Computed values

Crystal & Space group & Case & Theory & Result & measured \\
\hline
Ga2SeS & - & sheet & PBEsol & E$_{form}$ -0.53 eV atom⁻¹ & - \\
AlB2-type CrB$_2$ & No. 191 & - & SCAN & density of electronic states g(E) within roughly 0.2 eV on either side of the Fermi level 0.418 states/eV per atom; avg. Fermi velocity v$_F$ 3.749 10⁵ m/s; spin polarisation in the vicinity of the Fermi level 57.69 %; maximum local spin moment 1.906 μ_B & ordered moment 0.5 μB (hexagonal C32 (AlB2-type), single crystal, for Cr, neutron scattering) \\
calcite-type ScBO$_3$ & - & - & HSEsol & calculated bandgap energy 6.33 eV & - \\
monoclinic ZrSn$_3$S$_8$ & No. 12 & +0.5% uniaxial deformation along [010] & PBE+D3(BJ) & atomic volume 22.5 Å3/atom & - \\